DFT results

formula	space group	system	measured	functional	remark	result
Cu<sub>2</sub>Co<sub>2</sub>TeO<sub>6</sub>	C2/m	-	-	GGA-PBEsol	-	magnetization M 0.5 Bohr magnetons per atom
Ti2Pt2InSb	I-42d	-1.2% biaxial strain in the (001) plane	-	HSE	-	calculated lowest direct bandgap 1.317 eV; elastic strain energy 4.008 meV atom⁻¹; direction-averaged in-plane stress σ<sub>ip</sub> (positive for tension) -2.609 GPa
NbCoSi	F-43m	on the lattice of MoCoSi	-	SevenNet-l3i5 (machine-learned potential)	-	wavenumber of the lowest-lying optical phonon at the Brillouin zone centre (negative if imaginary) 252.6 1/cm
LiZrPdIn	P4/nmm	-	-	GGA-PBEsol	-	wavenumber of the lowest-lying optical phonon at the Brillouin zone centre (negative if imaginary) 45.86 1/cm
MgInSnPb	P4mm	-	-	SevenNet-l3i5 (machine-learned potential)	doubtful: it relaxed to a cell whose proportions differ from the given one's by over 8%	shear modulus (VRH average) 2.99 GPa; isotropic Young's modulus in the Voigt–Reuss–Hill (VRH) scheme 8.75 GPa; elastic constant C<sub>11</sub> 44.62 GPa; elastic constant C<sub>12</sub> 37.09 GPa; elastic constant C<sub>13</sub> 36.53 GPa; elastic constant C<sub>33</sub> 42.63 GPa
SiP<sub>2</sub>O<sub>7</sub>	P6<sub>3</sub>/m	+1% biaxial strain in the (0001) plane	-	revTPSS	-	m<sub>e</sub>* 0.53 m₀
PbRhO<sub>3</sub>	P6<sub>3</sub>/mmc	-	-	TPSS	-	density of electronic states g(E) within roughly 0.2 eV on either side of the Fermi level 0.554 states/eV per atom
AgIn<sub>2</sub>AsSe<sub>2</sub>	I-4m2	-	-	r²SCAN	-	incompressibility 53 GPa
chalcopyrite MgSiP<sub>2</sub>	-	+0.5% uniaxial strain along [100]	unstrained MgSiP2 (I-42d): a = 5.72, c = 10.11 Å; unstrained MgSiP2 (chalcopyrite, I-42d): density 2.29 g/cm³ (from lattice constants)	HSE	-	c-axis length 10.13 Å; density 2.288 g cm⁻³; average nearest-neighbor distance 2.321 Å; shortest bond length from P to its first coordination sphere 2.247 Å; longest P–neighbour distance in the first coordination sphere 2.248 Å; average lateral strain -0.189 %
L12 Mn<sub>3</sub>Ge	Pm-3m	+1.6% biaxial strain in the (111) plane	unstrained Mn3Ge (D0_22, I4/mmm): saturation moment per atom 0.23 μB (298 K, composition Mn3.4Ge)	LAK	-	magnetization M 2.5 Bohr magnetons per atom
Mg<sub>2</sub>Cu	P-3m1	-	Mg2Cu (Fddd): formation enthalpy -28.8 kJ/mol (298 K)	vdW-DF2	-	E<sub>f</sub> 0.0 eV atom⁻¹
RhRu<sub>7</sub>	Fm-3m	-	-	PBEsol+DMFT	-	maximum dynamically screened moment of a d shell in the paramagnetic state 0.153 μ_B; max. d-shell μ<sub>inst</sub> 1.603 μ_B; QP mass enhancement 1.220
ordered Hf<sub>2</sub>Te<sub>0.5</sub>S<sub>0.5</sub>	P-6m2	P-6m2 order with 50% unlike pairs	-	GGA-PBEsol	-	cell volume per atom 21 A^3/atom
tetradymite Bi<sub>2</sub>Te<sub>2</sub>S	-	+6.75% shear strain between [1-100] and [0001]	-	SevenNet-l3i5+D3(BJ) (machine-learned potential)	-	elastic strain energy 8.873 meV atom⁻¹; shear component of the stress tensor 1.233 GPa
Ag4Ni4Bi	I4/mmm	-	-	GGA-PBEsol	-	E<sub>f</sub> 0.3 eV atom⁻¹
Li<sub>12</sub>As<sub>2</sub>BiP	Imm2	-1.2% uniaxial strain along [010]	-	GGA-PBEsol	-	elastic strain energy 0.704 meV atom⁻¹; stress along the uniaxial loading direction (positive for tension) -1.111 GPa